Computed values

Within r2SCAN, ZnTcO3F3 (space group Pmn21) is found to have a volume of 14 Å³ per atom.
Ca₂CuCl₅ (space group P1̄, no. 2) was studied in r²SCAN+rVV10, where its volume equals 25 Å³ per atom.
Ta₃Ru₅ (space group Pbam, no. 55) was studied in r2SCAN, where its volume equals 15 Å³ per atom.
K₁₆BiV₁₅O₄₈ (space group Pm, no. 6) was studied in r2SCAN, where its volume equals 16 Å³ per atom.
Ba₃HgNb₂O₉ (space group P3̄m1, no. 164) was studied in r2SCAN, where its volume equals 15 Å³ per atom.
CsHf₁₂N₁₅ (space group P3̄1m, no. 162) was studied in r2SCAN, where its volume equals 15 Å³ per atom.
Mg₁₀(CN₂)₉Br₂ (space group P3̄m1, no. 164) was studied in r²SCAN+rVV10, where its volume equals 12 Å³ per atom.
Within r²SCAN+U, HgMnTeO₆ (space group P321, no. 150) is found to have a volume of 12 Å³ per atom.
Within r2SCAN, CsTi2W7Si18N36 (space group P-6m2) is found to have a volume of 13 Å³ per atom.
Cr2ZrTe4 (space group P-3m1) was studied in r²SCAN+rVV10, where its volume equals 25 Å³ per atom.
In the lab, RhBi2 (P21/c) shows a volume of 24.14 Å³/atom (diffraction). Within r²SCAN+rVV10, RhBi₂ (space group I4/mmm, no. 139) is found to have a volume of 24 Å³ per atom.
CsSi3BP4 (space group C2/m) was studied in vdW-DF-cx, where its volume equals 23 Å³ per atom.